{"formula": "SiSe2", "sg": "Ibam", "case": "at 8 GPa", "xc": "rVV10", "atomic volume [Å^3/atom]": 22.2, "expt.": "SiSe2 (Ibam) at ambient pressure: volume = 28.25 Å³/atom (diffraction)"}
{"formula": "rhombohedral Zn₂Hg₂MgTe₅", "sg": "R3m", "xc": "PET-MAD-S 1.6 (machine-learned potential)", "incompressibility [GPa]": 41}
{"formula": "tetragonal ZnBa₂Te₂F₂", "sg": "P-4m2", "xc": "AM05", "direction-averaged optical dielectric constant": 5.852, "static refractive index n(0) averaged over directions": 2.419}
{"formula": "trigonal AlIn₂NAs₂", "sg": "P3m1", "case": "on the lattice of In2AlNSb2", "xc": "r2SCAN", "remark": "without LO-TO splitting", "top zone-centre optical mode [cm-1]": 607}
{"formula": "Zn2STe", "sg": "P3m1", "case": "+2.4% biaxial strain in the (11-20) plane, other dimensions held", "xc": "PET-OMat-S (machine-learned potential)", "lowest optical phonon frequency at Γ (imaginary shown as negative) [cm-1]": 28.16}
{"formula": "cubic AlScYAg", "sg": "F-43m", "xc": "HISS", "average DOS within approximately ±0.2 eV of the Fermi level [states/eV per atom]": 0.436, "mean Fermi velocity ⟨v_F⟩ [10⁵ m/s]": 4.658, "modulus of rigidity (Hill average) [GPa]": 41.25, "VRH Young's modulus [GPa]": 104.8, "second-order elastic constant C11 [GPa]": 110.3, "second-order elastic constant C12 [GPa]": 58.88}
{"formula": "MgCdHg4Te6", "sg": "P3m1", "case": "+1% biaxial strain in the (0001) plane", "xc": "r2SCAN", "total energy per atom referenced to zero strain [meV/atom]": 1.592, "average in-plane normal stress (+ tensile, − compressive) [GPa]": 0.703}
{"formula": "orthorhombic CuBaO₂", "sg": "Cmcm", "xc": "PBEsol+DMFT", "largest persistent d-electron local moment in the paramagnet [μB]": 0.773, "largest instantaneous d-electron local moment [μB]": 0.912}
{"formula": "hexagonal Na₂Cs₄AsP", "sg": "P-6m2", "xc": "PBEsol", "directional harmonic mean hole mass ⟨1/m_h*⟩⁻¹ [m_e]": 2.351, "modulus of rigidity (Hill average) [GPa]": 6.70, "VRH Young's modulus [GPa]": 16.66, "second-order elastic constant C11 [GPa]": 27.97, "second-order elastic constant C12 [GPa]": 10.88}
{"formula": "orthorhombic ZrO₂", "sg": "Pnma", "xc": "PET-OMat-S+D3(BJ) (machine-learned potential)", "mean phonon thermal conductivity κ_ph at a temperature of 300 K [W/m-K]": 12.01, "direction-averaged lattice contribution to the thermal conductivity at 300 K with every element isotopically pure [W/m-K]": 12.15, "expt.": "ZrO2 (cubic, Fm-3m): thermal conductivity = 2 W/(m K) (ceramic)"}
{"formula": "trigonal BiPtBaO₆", "sg": "P312", "case": "-0.5% uniaxial strain along [11-20]", "xc": "HSE06", "remark": "doubtful: the cell isn't fully relaxed", "average DOS within approximately ±0.2 eV of the Fermi level [states/eV per atom]": 0.391, "total energy per atom referenced to zero strain [meV/atom]": -5.652, "stress along the uniaxial loading direction (positive for tension) [GPa]": 0.196}
{"formula": "orthorhombic ZrHfB₄", "sg": "Pmma", "case": "2 + 2 superlattice", "xc": "r2SCAN", "ΔH_f [eV atom⁻¹]": -1.07}
{"formula": "HfZr7Si4", "sg": "Amm2", "xc": "SCAN", "average DOS within approximately ±0.4 eV of the Fermi level [states/eV per atom]": 0.504}
{"formula": "ScAl2Si2", "sg": "P-3m1", "xc": "r2SCAN", "ρ(300 K) [micro-ohm cm]": 15.5}
{"formula": "tetragonal Ga₄As₂BiP", "sg": "I-4", "case": "+0.8% biaxial strain in the (110) plane", "xc": "PBEsol", "lowest optical phonon frequency at Γ (imaginary shown as negative) [cm-1]": 59.26}
{"formula": "rhombohedral HfLu₂MgO₆", "sg": "R-3", "xc": "r2SCAN", "m_e* [m_e]": 0.49}
{"formula": "trigonal Cd₆STe₅", "sg": "P-3m1", "xc": "MACE-MPA-0 (machine-learned potential)", "ΔH_f [eV atom⁻¹]": -0.32}
{"formula": "triclinic LiNa₂H₃I₂ClBr₃", "sg": "P1", "xc": "HSE06", "calculated band gap E_g [eV]": 4.91}
{"formula": "ZnMoN2", "sg": "P63/mmc", "case": "+1.5% biaxial strain in the (10-10) plane", "xc": "PET-MAD-S 1.6+D3(BJ) (machine-learned potential)", "lowest optical phonon frequency at Γ (imaginary shown as negative) [cm-1]": 69.46}
{"formula": "InAl3N2As2", "sg": "P3m1", "case": "at 10 GPa", "xc": "PBEsol", "atomic volume [Å^3/atom]": 16.0}
{"formula": "trigonal Ti₆O", "sg": "P-31m", "case": "+1% uniaxial strain along [11-20]", "xc": "r2SCAN", "average DOS within approximately ±0.2 eV of the Fermi level [states/eV per atom]": 0.691, "total energy per atom referenced to zero strain [meV/atom]": 0.746, "stress along the uniaxial loading direction (positive for tension) [GPa]": 1.587}
{"formula": "orthorhombic In₃CuLa₄", "sg": "Pmm2", "case": "+1% uniaxial strain along [010], other dimensions held", "xc": "HSE06", "calculated band gap E_g [eV]": 0.00}
{"formula": "rhombohedral Sn₂PAs", "sg": "R3m", "xc": "PET-MAD-S 1.6+D3(BJ) (machine-learned potential)", "atomic volume [Å^3/atom]": 31.5}
{"formula": "monoclinic ZnMgHg₄SeTe₅", "sg": "Cm", "xc": "r2SCAN", "remark": "doubtful: the gap is so narrow that the bands may be inverted", "directional harmonic mean hole mass ⟨1/m_h*⟩⁻¹ [m_e]": 0.066}
{"formula": "WMoSe4", "sg": "R3m", "case": "on the lattice of WMoS4", "xc": "DD-RSH-CAM", "calculated band gap E_g [eV]": 1.07, "expt.": "Mo0.5W0.5Se2 (monolayer, P63/mmc): optical gap = 1.57 eV (monolayer, 300 K, photoluminescence)"}
{"formula": "HfZr3O8", "sg": "P2/m", "xc": "r2SCAN", "remark": "without LO-TO splitting", "top zone-centre optical mode [cm-1]": 785}
{"formula": "rhombohedral WV₂B₆", "sg": "R-3m", "xc": "AM05", "atomic volume [Å^3/atom]": 8.0}
{"formula": "orthorhombic BiFe₂SbO₈", "sg": "Immm", "case": "+2.4% uniaxial strain along [100]", "xc": "HSE06", "lattice parameter along the a axis [Å]": 6.446, "lattice parameter b [Å]": 6.463, "c-axis lattice parameter [Å]": 6.647, "ρ_calc [g/cm³]": 6.842, "⟨ε_⊥⟩ [%]": -0.896}
{"formula": "Ru2Pt3", "sg": "R-3m", "case": "+2.4% biaxial strain in the (0001) plane", "xc": "HSE06", "atomic volume [Å^3/atom]": 14.8}
{"formula": "rhombohedral GaAlN₂", "sg": "R3m", "case": "+1.6% biaxial strain in the (0001) plane", "xc": "PBEsol", "lowest optical phonon frequency at Γ (imaginary shown as negative) [cm-1]": 114.2, "direction-averaged optical dielectric constant": 5.325, "static refractive index n(0) averaged over directions": 2.308, "signed birefringence (n_ε − n_ω)": -0.034, "expt.": "Al0.5Ga0.5N (alloy, P63mc): electronic permittivity = 4.4 (film, in the basal plane, infrared ellipsometry)"}
{"formula": "tetragonal AgNa₂LiI₄", "sg": "I-42m", "xc": "MS-B86bl", "m_e* [m_e]": 0.38}
{"formula": "rhombohedral ZnMg₅O₆", "sg": "R32", "case": "-1% biaxial strain in the (0001) plane", "xc": "OFR2", "atomic volume [Å^3/atom]": 10.8}